Computed values

* KBaHgBi (F-43m): HSE06 cell volume per atom 37.7 Å^3/atom
* CaLuCuSe3 (Cmcm): HSE06 cell volume per atom 22.8 Å^3/atom
* YTi6Cl16 (P-3m1): r2SCAN+rVV10 cell volume per atom 21.7 Å^3/atom
* Eu3Be4Si2As2 (P-3m1): r2SCAN+rVV10 cell volume per atom 18.9 Å^3/atom
* AsCl7 (P21/m): r2SCAN+rVV10 cell volume per atom 32.0 Å^3/atom
* Li3Co4O7 (Cm): r2SCAN+U cell volume per atom 8.2 Å^3/atom
* AgAl3Te5 (P1), no spin: r²SCAN cell volume per atom 31.6 Å^3/atom
* Ba2Ir3B2 (R-3m), treated as non-magnetic: r²SCAN cell volume per atom 18.1 Å^3/atom
* KIF4 (C2/m): PBE0 cell volume per atom 20.8 Å^3/atom
* CaVOS2 (P-1): r²SCAN cell volume per atom 16.3 Å^3/atom
* KMnO4 (I41/a): r2SCAN+U cell volume per atom 15.8 Å^3/atom [lab value: KMnO4 (Pnma): volume 16.20 Å³/atom (diffraction)]
* Pd2CuCd (P4/mmm): r²SCAN cell volume per atom 15.0 Å^3/atom
* SrYMnFeO6 (P-1): r2SCAN+U cell volume per atom 11.2 Å^3/atom
* NaCrS2 (Fd-3m): PBE cell volume per atom 17.8 Å^3/atom [lab value: NaCrS2 (R-3m): volume 17.67 Å³/atom (4 K, diffraction)]
* RbAgV2Se4 (R-3m): r²SCAN cell volume per atom 22.6 Å^3/atom
* PbPt2O6 (Pmn21): r²SCAN cell volume per atom 12.9 Å^3/atom
* HoHfTa3C5 (Cm): PBE cell volume per atom 12.1 Å^3/atom
* Lu3O4I (Cmcm): PBE cell volume per atom 17.1 Å^3/atom
* Cs2Sc3F11 (Pmmm): r²SCAN cell volume per atom 18.8 Å^3/atom
* Pd4O3Cl2 (I-4m2): r2SCAN+rVV10 cell volume per atom 15.3 Å^3/atom
* Ca9Al (Cmcm): PBE cell volume per atom 39.4 Å^3/atom
* cryolite-type K3YF6 (P21/c): r2SCAN+rVV10 cell volume per atom 18.1 Å^3/atom
* MnCr2VSe6 (R-3): r²SCAN cell volume per atom 21.0 Å^3/atom
* Th3Zr2Pt5Sn5 (R3m): r²SCAN cell volume per atom 24.3 Å^3/atom